First-principles data

Task: estimate the r2SCAN meta-GGA result for orthorhombic Ti12TaSn3 [Pmmm].
Answer: calculated bandgap 0.00 eV

Task: estimate the r2SCAN meta-GGA result for orthorhombic NbMnP2 [Pnma].
Answer: average net Bader charge per Nb atom 1.34 e, average net Bader charge per Mn atom 0.71 e and average net Bader charge per P atom -1.02 e

Experiment gives TlBr (Pm-3m) a volume of 31.52 Å³/atom (diffraction).
Q: What does r2SCAN+rVV10 give for B2 TlBr?
A: The cell volume per atom is 30.7 Å^3/atom.

Task: estimate the r2SCAN meta-GGA result for orthorhombic Mo12AlGe3 [Pmmm].
Answer: closest Mo–Mo contact distance 2.46 Å, shortest Mo–Ge distance 2.75 Å and shortest Mo–Al distance 2.76 Å

Q: What does r2SCAN+rVV10 give for tetragonal UOCl4 [I4/m]?
A: The mean Bader atomic volume of uranium is 15.6 Å^3, the mean Bader atomic volume of oxygen is 15.4 Å^3 and the mean Bader atomic volume of chlorine is 31.7 Å^3.

Q: What does r2SCAN+rVV10 shifted to the HSE06 gap give for C16H11N3O2 [P-1]?
A: The long-wavelength refractive index is 1.92, the high-frequency dielectric constant is 3.69, the refractive index n (λ = 589 nm) is 2.07, the long-wavelength birefringence is 0.646, the optical anisotropy Δn (589 nm) is 0.866 and the direct absorption onset at α = 1 μm⁻¹ is 2.83 eV.

Task: estimate the r2SCAN meta-GGA result for sigma-phase Ta2Al.
Answer: mean Bader atomic volume of tantalum 18.4 Å^3 and mean Bader atomic volume of aluminum 14.1 Å^3

Q: What does r2SCAN+rVV10 give for In2NbCl6 [P21/c]?
A: The shortest Nb–Cl distance is 2.38 Å and the shortest In–Cl distance is 3.13 Å.

Task: estimate the r2SCAN meta-GGA result for cubic CuFeCr4Se4S4 [F-43m].
Answer: opposite-spin valence band edge below the VBM 0.41 eV and fully spin-polarised energy range at the bottom of the conduction band 0.62 eV

Task: estimate the r2SCAN+rVV10 result for monoclinic C12H10O2PbS2 [P2_1/c].
Answer: average electron effective mass 0.72 m_0

Task: estimate the r2SCAN meta-GGA result for monoclinic Sr2In2Sn [C2/m].
Answer: L* (CIELAB colour) 76, a* (CIELAB colour) 1, CIE b* 1 and C*ab 2

Task: estimate the r2SCAN meta-GGA result for hexagonal La3NiGa5 [P-62m].
Answer: 5d-projected electron count per La site in the occupied bands 2.2, lanthanum 5d band centre (filled states only, Fermi level at zero) -2.10 eV, 4f-projected electron count per La site in the occupied bands 0.2, lanthanum 4f band centre (filled states only, Fermi level at zero) -1.43 eV, 3d-projected electron count per Ni site in the occupied bands 8.8 and nickel 3d band centre (filled states only, Fermi level at zero) -1.88 eV